Computed values

| Crystal | Symmetry | Case | Theory | Remark | Result | measured |
|---|---|---|---|---|---|---|
| Mg3RhPt2 | P-3m1 | Zn substituting for Mg (next to 4 Pt and 4 Rh), 1 in 24 | r2SCAN+SOC | doubtful: it includes the strain energy of another functional's geometry | substitution energy 0.34 eV | - |
| orthorhombic IrCo5Al2 | Amm2 | Pt dopant on an Ir site, 1/4 substitution | PBEsol | doubtful | net spin moment of the cell 27.39 μB | - |
| alpha-quartz GeO2 | P3121 | Pt dopant on a Ge site, 1/9 substitution | PBEsol | doubtful | theoretical widest gap near the Fermi level 1.243 eV | undoped GeO2 (hexagonal, quartz type, P3121): band gap = 6.6 eV |
| tetragonal Sr2MgAu | P4/mmm | - | r2SCAN | - | lattice constant a 3.849 Å; lattice constant c 8.622 Å; density 5.154 g/cm³; mean distance to the nearest neighbour 3.385 Å; shortest distance between two atoms 3.290 Å | - |
| (10-10)-oriented rhombohedral Y4Ag2ZnAl surface | R-3m | film thickness 5.8 Å | r2SCAN | - | mean distance to the nearest neighbour 2.946 Å; distance between the film's outermost nuclei 4.412 Å; shortest distance between two atoms 2.860 Å | - |
| 1T-PtS2 | P-3m1 | Li substituting for Pt, 1 in 9 | rVV10 | doubtful | net spin moment of the cell 0.480 μB; largest spin moment on one atom 0.051 μB | - |
| Ga5P2Sb3 | R3m | (11-20) surface, 8.3 Å film | PBEsol | - | electron affinity 4.09 eV | - |
| orthorhombic TiTaRu2 | Cmmm | vanadium dopant on a Ti site (site 2 of 2), 1/6 substitution | PBEsol | - | substitution energy 1.25 eV | - |
| orthorhombic Ta4CdC2P | Amm2 | - | r2SCAN | - | density of states within about 0.4 eV of the Fermi level 0.296 states/eV per atom | - |
| orthorhombic CsNpCuS3 | Cmcm | - | MACE-MPA-0 (machine-learned potential) | - | volume 27.0 Å³ per atom | volume = 25.55 Å³/atom (100 K, diffraction) |
| (1 1 0)-oriented tetragonal GeTe2 surface | I-42d | film thickness 8.2 Å | HSE06 | - | theoretical smallest direct gap 0.563 eV | - |
| orthorhombic La6AgAu3 | Amm2 | - | r2SCAN+D3(BJ)-ATM | - | volume 28.2 Å³ per atom | - |
| rhombohedral CdZn2S3 | R3m | neutral S self-interstitial, pure-element reservoirs, 24-atom supercell | PBEsol | - | formation energy 1.72 eV | - |
| triclinic Nb10PtAu | P-1 | - | HSE03 | - | theoretical band gap 0.00 eV | - |
| (10-10)-oriented trigonal Y3PTe2 surface | P-3m1 | film thickness 10.7 Å | r2SCAN | - | density of states within about 0.2 eV of the Fermi level 0.524 states/eV per atom | - |
| tetragonal Ag2CuAl | P4mm | - | r2SCAN-L | - | density of states within about 0.2 eV of the Fermi level 0.249 states/eV per atom; mean Fermi velocity 10.19 10⁵ m/s | - |
| orthorhombic FeCo2Ge2 | Pmma | - | OFR2 | - | density of states within about 0.4 eV of the Fermi level 0.768 states/eV per atom; spin polarisation near the Fermi level -23.79 %; largest spin moment on one atom 2.376 μB | - |
| (1 0 1)-oriented tetragonal Rh3Ni4 surface | I4/mmm | film thickness 7.8 Å | r2SCAN+rVV10 | - | work function 4.52 eV | - |
| (1 0 0)-oriented tetragonal ThCuAsO surface | P4/nmm | film thickness 3.9 Å | r2SCAN | - | surface energy 1.20 J/m² | - |
| CuAl2-type FeGe2 | - | - | HSE06 | - | theoretical band gap 0.00 eV | band gap = 0 eV (metallic, no gap) |
| tetragonal LaYAu4 | P4/mmm | - | r2SCAN | - | formation energy -0.87 eV per atom | - |
| (10-11)-oriented rhombohedral SrCa8Bi6 surface | R-3 | film thickness 14.8 Å | HISS+SOC | doubtful: it includes the strain energy of another functional's geometry | surface energy 0.60 J/m² | - |
| (0 1 0)-oriented orthorhombic CaLaIrCu surface | Amm2 | film thickness 10.1 Å | r2SCAN | - | work function 3.24 eV | - |
| rhombohedral LaHfAs2 | R-3m | - | PBEsol | - | formation energy -1.29 eV per atom | - |
| tetragonal Fe5Co2Rh | I4/mmm | - | r2SCAN | - | formation energy -0.18 eV per atom | - |
| B2 RuAl | - | Ta dopant on a Ru site, 1/16 substitution | PBEsol | - | density of states within about 0.4 eV of the Fermi level 0.607 states/eV per atom | - |
| ScIn2N3 | Immm | neutral In vacancy, 30-atom cell | PBEsol | doubtful: the moment doesn't fit the electron count, so bands are partly filled on this k-mesh | net spin moment of the cell 0.668 μB; largest spin moment on one atom 0.075 μB | - |
| trigonal Al2BP2As | P3m1 | neutral vacant As site, calculated in a cell of 54 atoms | HSE06 | - | net spin moment of the cell 1 μB; largest spin moment on one atom 0.148 μB | - |
| LaZrTe3 | C2/m | - | HSE06 | - | theoretical band gap 0.00 eV | - |
| (1 0 0)-oriented tetragonal YPt3P surface | I4mm | film thickness 4.0 Å | MS1 | doubtful: it includes the strain energy of another functional's geometry | surface energy 1.49 J/m² | - |
| (11-20)-oriented rhombohedral ordered Mg0.5Cd0.5S0.75Te0.25 surface | R3m | film thickness 8.4 Å | r2SCAN+rVV10 | - | theoretical smallest direct gap 2.160 eV | - |
| ordered W0.5Mo0.5Se0.5Te1.5 | - | nanosheet | PBEsol | doubtful | ionization potential 5.05 eV | - |